Simulation summary

[PBE+U] Fe2TaNbO8 [Imm2, #44]: unit-cell parameter a = 6.708 Å, b = 6.711 Å, c-axis length = 6.140 Å
[DFT-PBEsol] Pb2SSe [P2/m, #10], biaxial ε_∥ = -1%, (010) plane: unit-cell parameter a = 7.276 Å, b = 4.277 Å, c-axis length = 10.29 Å, density ρ = 8.173 g/cc, mean nearest-neighbor separation = 2.958 Å, d_min(Se–first shell) = 2.995 Å
[DFT (r2SCAN)] Hf3Zr2N5 [C2/m, #12], -3% uniaxial deformation along [100]: unit-cell parameter a = 10.34 Å, b = 3.240 Å, c-axis length = 7.892 Å, density ρ = 11.30 g/cc, mean nearest-neighbor separation = 2.235 Å, d_min(N–first shell) = 2.211 Å
[DFT (r2SCAN)] PbSrTi2O6 [P4/mmm, #123], under 10 GPa: unit-cell parameter a = 5.466 Å, c-axis length = 3.867 Å, density ρ = 6.994 g/cc, mean nearest-neighbor separation = 2.091 Å, d_min(Sr–first shell) = 2.718 Å, maximum first-shell bond length around strontium = 2.733 Å
[DFT-PBEsol] ilmenite-type LiAsO3 [R-3]: unit-cell parameter a = 4.846 Å, c-axis length = 14.22 Å, density ρ = 4.472 g/cc, mean nearest-neighbor separation = 1.871 Å, d_min(As–first shell) = 1.839 Å, maximum first-shell bond length around arsenic = 1.870 Å; vs measured: a = 4.808, c = 14.21 Å (diffraction); LiAsO3 (C2/c): density 3.66 g/cm³ (single crystal, pycnometry)
[PBE+U] double perovskite La2IrFeO6: unit-cell parameter a = 5.575 Å, b = 5.751 Å, c-axis length = 9.679 Å, conventional unit cell angle β = 124.9 °
[DFT-PBEsol] InGaO3 [R-3, #148], biaxial ε_∥ = +1.6%, (0001) plane: unit-cell parameter a = 5.326 Å, c-axis length = 13.92 Å, density ρ = 6.775 g/cc, mean nearest-neighbor separation = 2.005 Å, d_min(O–first shell) = 1.975 Å, maximum first-shell bond length around oxygen = 2.285 Å
[DFT-PBEsol] CdZnSi2O6 [R3, #146]: unit-cell parameter a = 4.832 Å, c-axis length = 14.49 Å, density ρ = 5.609 g/cc, mean nearest-neighbor separation = 1.839 Å, d_min(Zn–first shell) = 1.961 Å, maximum first-shell bond length around zinc = 1.961 Å
[PBE+D3(BJ)] Ag7In3 [P3m1, #156], biaxial ε_∥ = -0.75%, (0001) plane: unit-cell parameter a = 2.969 Å, c-axis length = 24.78 Å, density ρ = 9.655 g/cc, mean nearest-neighbor separation = 2.909 Å, d_min(In–first shell) = 2.969 Å, maximum first-shell bond length around indium = 3.071 Å
[DFT-PBEsol] YScTi2O7 [C2, #5], -1% uniaxial deformation along [100]: unit-cell parameter a = 6.447 Å, b = 9.152 Å, c-axis length = 5.198 Å, density ρ = 3.760 g/cc, mean nearest-neighbor separation = 1.886 Å, d_min(Sc–first shell) = 2.069 Å
[PBE+D3(BJ)] SbSBr [Pnma], -1% biaxial strain in the (010) plane: unit-cell parameter a = 8.099 Å, b = 3.949 Å, c-axis length = 9.627 Å, density ρ = 5.042 g/cc, mean nearest-neighbor separation = 2.656 Å, d_min(Sb–first shell) = 2.512 Å; vs measured: SbSBr (Pnma): a = 8.2, b = 3.95, c = 9.7 Å (diffraction, on the paper's own axes); unstrained SbSBr (Pnma): density 4.94 g/cm³ (298 K, X-ray)
[DFT-PBEsol] hafnium zirconate (HfZrO4) [Pmmn, #59], under 8 GPa: unit-cell parameter a = 3.534 Å, b = 3.534 Å, c-axis length = 10.13 Å, density ρ = 8.761 g/cc, mean nearest-neighbor separation = 2.065 Å, mean Zr-site bond distance (CN = 4) = 2.071 Å
[DFT-PBE] Cu5Co3 [P-6m2, #187], under 8 GPa: unit-cell parameter a = 3.976 Å, c-axis length = 6.989 Å, density ρ = 8.582 g/cc, mean nearest-neighbor separation = 2.286 Å, d_min(Co–first shell) = 2.241 Å, maximum first-shell bond length around cobalt = 2.586 Å
[PBE+U] SrGd2Ag8Ga3 [C2/m, #12]: unit-cell parameter a = 16.42 Å, b = 4.651 Å, c-axis length = 9.204 Å, conventional unit cell angle β = 122.1 °
[DFT-PBE] In3AlP3As [Amm2, #38], under 2 GPa: unit-cell parameter a = 3.826 Å, b = 10.89 Å, c-axis length = 7.737 Å, density ρ = 5.556 g/cc, mean nearest-neighbor separation = 2.634 Å, d_min(Al–first shell) = 2.549 Å
[DFT-PBEsol] Hg2STe [P3m1, #156], biaxial ε_∥ = -0.5%, (0001) plane: unit-cell parameter a = 4.359 Å, c-axis length = 7.240 Å, density ρ = 7.817 g/cc, mean nearest-neighbor separation = 2.614 Å, d_min(Te–first shell) = 2.771 Å, maximum first-shell bond length around tellurium = 2.816 Å